Simulation summary

## ordered CuGa₀.₅Al₀.₅Se₂ (I4̄, no. 82)
DD-RSH-CAM with spin-orbit coupling results
calculated energy band gap: 2.3 eV
measured: CuGa0.5Al0.5Se2 (alloy): band gap 2.21 eV (single crystal, 10 K, from A exciton series, wavelength-modulated reflectivity)

## La3TeS2 (P-3m1)
r2SCAN+rVV10 results
calculated energy band gap: 0.0 eV

## YTa₃O₉ (P2₁/m, no. 11)
DFT-HSE06 results
calculated energy band gap: 5.0 eV

## Hf₃SnO₈ (P2, no. 3)
DFT-r2SCAN results
calculated energy band gap: 4.4 eV

## BaSn₂O₅ (Pbam, no. 55)
DFT-HSE06 results
calculated energy band gap: 3.2 eV

## ScAlO3 perovskite (Pnma)
DFT-r2SCAN results
calculated energy band gap: 5.2 eV

## CdGaSbTe (R3m, no. 160)
DFT-HSE06 results
calculated energy band gap: 0.6 eV

## Mg₂AsN₃ (Cmc2₁, no. 36)
DD-RSH-CAM with spin-orbit coupling results
calculated energy band gap: 5.0 eV

## Pb₁₅TiO₁₇ (Pmm2, no. 25)
DD-r2SCANH with spin-orbit coupling results
calculated energy band gap: 2.4 eV

## CdAl₄As₄Se (R3m, no. 160)
DD-RSH-CAM with spin-orbit coupling results
calculated energy band gap: 2.3 eV

## 24R-SiC (R3m, no. 160)
DFT-HSE06 results
calculated energy band gap: 2.6 eV
measured: band gap 2.73 eV (24-layer polytype, optical)

## CsLa2Ti2NbO10 (P4mm)
an optimally tuned hybrid with spin-orbit coupling results
calculated energy band gap: 3.9 eV
measured: CsLa2Ti2NbO10 (Dion-Jacobson layered perovskite, P4/mmm): optical gap 3.85 eV (powder, direct-gap Tauc plot, slightly oxygen-deficient, UV-vis reflectance Tauc plot)

## BaSrAuN (Cmcm, no. 63)
DFT-HSE06 results
calculated energy band gap: 0.1 eV

## Ag₂CuPTe₄ (I4̄2m, no. 121)
HSEsol results
calculated energy band gap: 0.2 eV

## Cs₂Bi₈Se₁₃ (P2₁/m, no. 11)
r2SCAN+rVV10 results
calculated energy band gap: 0.8 eV

## Ta₂V₃Mn (R3̄m, no. 166)
r2SCAN+rVV10 results
calculated energy band gap: 0.0 eV

## Sc₂SeS₂ (Immm, no. 71)
G0W0 with spin-orbit coupling results
calculated energy band gap: 2.5 eV

## β-Ba₂TiO₄
DFT-HSE06 results
calculated energy band gap: 5.8 eV

## PbReO₄Cl (Pmn2₁, no. 31)
G0W0 with spin-orbit coupling results
calculated energy band gap: 5.3 eV

## high-pressure orthorhombic FeP₄
DFT-r2SCAN results
calculated energy band gap: 1.1 eV
measured: FeP4 (monoclinic, P21/c): band gap 0.32 eV (300 K, thermal gap, twice the resistivity activation energy, resistivity vs temperature)

## AgCu2PS4 (Pmn21)
DFT-HSE06 results
calculated energy band gap: 2.5 eV

## SiSe (Cmc2₁, no. 36)
DD-RSH-CAM with spin-orbit coupling results
calculated energy band gap: 1.1 eV

## BaZn₂O₃ (Immm, no. 71)
r2SCANh results
calculated energy band gap: 3.0 eV

## CuMg₂InS₄ (I4̄2m, no. 121)
DFT-HSE06 results
calculated energy band gap: 2.4 eV

## PbAs₂O₆ (P3̄1m, no. 162)
DFT-HSE06 results
calculated energy band gap: 3.9 eV

## CdGaON (Pca2₁, no. 29)
G0W0 with spin-orbit coupling results
calculated energy band gap: 1.9 eV

## Bi₃InS₆ (R3m, no. 160)
DFT-HSE06 results
calculated energy band gap: 1.5 eV

## Y₅CuS₄ (C2/m, no. 12)
DFT-HSE06 results
calculated energy band gap: 0.0 eV

## S4N2 (P42nm)
DFT-HSE06 results
calculated energy band gap: 2.3 eV

## CsCuHfSe3 (Cmcm)
DFT-HSE06 results
calculated energy band gap: 1.2 eV
measured: band gap 1.2 eV (powder, diffuse reflectance)

## Ag3PbF6 (R-3)
DFT-HSE06 results
calculated energy band gap: 0.1 eV

## CaCd₂O₃ (Cmcm, no. 63)
DD-r2SCANH with spin-orbit coupling results
calculated energy band gap: 2.7 eV